Within DFT (r2SCAN), K2LiTiP2 (Ibam) is found to have an atomic volume of 23.9 Å³ per atom.
Within DFT (r2SCAN), MnCo2 (Cmmm) is found to have an atomic volume of 11.6 Å³ per atom.
Mg6In3Al (P-3m1) was studied in DFT (r2SCAN), where its atomic volume equals 22.5 Å³ per atom.
Within DFT (r2SCAN), V2Co3Pt4 (C2/m) is found to have an atomic volume of 13.4 Å³ per atom.
Within DFT (r2SCAN), Y2Mo4Si3C3 (C2/c) is found to have an atomic volume of 14.1 Å³ per atom.
ScAuGa2 (P4/mmm) was studied in DFT (r2SCAN), where its atomic volume equals 17.3 Å³ per atom.
Within r2SCAN+rVV10, C8H20NiO8 (P-1) is found to have an atomic volume of 7.8 Å³ per atom. In experiments on C8H20NiO8 (P-1), the volume is 8.35 Å³/atom (293 K, diffraction).
Within DFT (r2SCAN), Li2AgPaS4 (P2/m) is found to have an atomic volume of 19.7 Å³ per atom.
Rb2PaUO6 (P4/mmm) was studied in DFT (r2SCAN), where its atomic volume equals 16.5 Å³ per atom.
La2Ir4GaAs3 (P-4m2) was studied in DFT (r2SCAN), where its atomic volume equals 18.6 Å³ per atom.
CsCdVCl6 (C2) was studied in r2SCAN+U+rVV10, where its atomic volume equals 31.5 Å³ per atom.
Within DFT (r2SCAN), YbCrMnP2 (I-4m2) is found to have an atomic volume of 16.6 Å³ per atom.
Ta3Al3B (Fd-3m) was studied in DFT (r2SCAN), where its atomic volume equals 15.0 Å³ per atom.
Au5SnSb2 (P21/m) was studied in DFT (r2SCAN), where its atomic volume equals 22.4 Å³ per atom.
Within DFT (r2SCAN), Ti4V2Al3C3 (C2/c) is found to have an atomic volume of 13.1 Å³ per atom.
Within DFT (r2SCAN), Zr5Ge2Te2 (Cmce) is found to have an atomic volume of 21.4 Å³ per atom.